Within QSGW with the vertex, thallium lead iodide (Cmcm, no. 63) (on the r2SCAN+rVV10 structure) is found to have a theoretical minimum direct band gap of 3.61 eV. Measurements on TlPbI3 (Cmcm) find a band gap of 2.23 eV (powder, 295 K, diffuse reflectance).